Highest zone-center phonon (calculated without LO-TO splitting), by material and method

moschelite (HgI)
- experiment: 194 cm⁻¹ (Raman and infrared spectroscopy)
- calculated, LDA: 184 cm⁻¹
- calculated, PET-OMAD-S+D3(BJ) (machine-learned potential): 184.2 cm⁻¹
- calculated, r²SCAN+D3(BJ): 185.2 cm⁻¹
- calculated, rev-vdW-DF2: 172.4 cm⁻¹

BaGd2NiO5 (Immm)
- experiment: 739 cm⁻¹ (single crystal, 300 K, infrared reflectivity)
- calculated, r²SCAN+U: 738 cm⁻¹

koechlinite (Bi2MoO6)
- experiment: 853 cm⁻¹ (gamma, powder, Raman)
- calculated, r²SCANh: 973 cm⁻¹
- calculated, r²SCAN: 947 cm⁻¹

ZrTe3 (P21/m)
- experiment: 216 cm⁻¹ (Ag diatomic Te-Te stretch, Raman)
- experiment: 215 cm⁻¹ (monoclinic ZrTe3, 300 K, confocal Raman)
- calculated, r²SCAN+rVV10: 213 cm⁻¹

La2CrO6 (C2/c)
- experiment: 921 cm⁻¹ (powder, Raman)
- calculated, HSE: 985 cm⁻¹
- calculated, r²SCAN: 959 cm⁻¹

chalcopyrite AgGaS2 (I-42d)
- experiment: 368.3 cm⁻¹ (E(TO) mode)
- experiment: 368 cm⁻¹ (a transverse E mode)
- calculated, HSE: 361.2 cm⁻¹
- calculated, PBE0: 364 cm⁻¹
- calculated, GGA-PBEsol: 351.5 cm⁻¹
- calculated, LDA: 363.5 cm⁻¹
- calculated, r²SCAN+D3: 368 cm⁻¹

monoclinic VBiO4 (C2/c)
- experiment: 826 cm⁻¹ (monoclinic scheelite (clinobisvanite), powder, Raman spectroscopy)
- experiment: 831 cm⁻¹ (295 K, Raman scattering)
- calculated, SevenNet-l3i5 (machine-learned potential): 776.3 cm⁻¹
- calculated, GGA-PBEsol: 808.7 cm⁻¹
- calculated, r²SCAN: 825 cm⁻¹
- calculated, HSE: 857.4 cm⁻¹

cerussite (PbCO3) (Pnma)
- experiment: 1477 cm⁻¹ (298 K, Raman spectroscopy)
- calculated, r²SCAN: 1493 cm⁻¹
- calculated, GGA-PBEsol: 1476 cm⁻¹

KAg(CN)2 (P-31c)
- experiment: 2159 cm⁻¹ (single crystal, 295 K, Raman)
- calculated, HSE: 2249 cm⁻¹

Ba2CaMoO6 (Fm-3m)
- experiment: 802 cm⁻¹ (powder, Raman)
- calculated, GGA-PBE: 776.3 cm⁻¹
- calculated, PBE+U: 766 cm⁻¹
- calculated, SevenNet-0 (machine-learned potential): 776.5 cm⁻¹
- calculated, r²SCAN: 811 cm⁻¹
- calculated, GGA-PBEsol: 800.7 cm⁻¹

anatase TiO2 (I41/amd)
- experiment: 639 cm⁻¹ (anatase, powder, Raman)
- calculated, GGA-PBEsol: 621.4 cm⁻¹
- calculated, GGA-PBE: 601.5 cm⁻¹
- calculated, LDA: 640.7 cm⁻¹
- calculated, r²SCAN: 631 cm⁻¹
- calculated, HSE: 639 cm⁻¹

BaCN2 (I4/mcm)
- experiment: 1960 cm⁻¹ (tetragonal, powder, FT-IR)
- calculated, HSE: 2022 cm⁻¹
- calculated, r²SCAN: 2001 cm⁻¹

NiPS3 (C2/m)
- experiment: 588 cm⁻¹ (monoclinic layered, Raman spectroscopy)
- experiment: 589.6 cm⁻¹ (monoclinic layered, single crystal, 4 K, Raman scattering)
- experiment: 588.4 cm⁻¹ (monoclinic layered, single crystal, 300 K, Raman)
- calculated, r²SCAN+rVV10: 574 cm⁻¹
- calculated, rVV10: 530 cm⁻¹

paratellurite (TeO2)
- experiment: 784 cm⁻¹ (alpha-TeO2 tetragonal, single crystal, polarized Raman)
- experiment: 786 cm⁻¹ (at 85 K, by Raman scattering, on a single crystal)
- calculated, HSE: 813 cm⁻¹
- calculated, r²SCAN: 779.6 cm⁻¹
- calculated, r²SCAN+D4: 779 cm⁻¹
- calculated, r²SCAN+D3(BJ): 779.4 cm⁻¹
- calculated, GGA-PBEsol: 723 cm⁻¹

GdPtBi (F-43m)
- experiment: 140 cm⁻¹ (half-Heusler, single crystal, approximate, infrared-active transverse mode, 10-300 K, infrared reflectivity)
- calculated, CHGNet 0.3.0 (machine-learned potential): 86.8 cm⁻¹
- calculated, GGA-PBEsol: 131.4 cm⁻¹

rutile SnO2 (P42/mnm)
- experiment: 782 cm⁻¹ (rutile, single crystal, B2g)
- experiment: 779.5 cm⁻¹ (rutile, powder, 80 K, Raman spectroscopy)
- experiment: 776 cm⁻¹ (rutile, single crystal, B2g, Raman)
- experiment: 773 cm⁻¹ (rutile (cassiterite), Raman)
- calculated, GGA-PBEsol: 733.3 cm⁻¹
- calculated, r²SCAN: 764 cm⁻¹
- calculated, LDA: 749 cm⁻¹
- calculated, PET-OMat-S+D3(BJ) (machine-learned potential): 723.1 cm⁻¹
- calculated, HSE: 775.8 cm⁻¹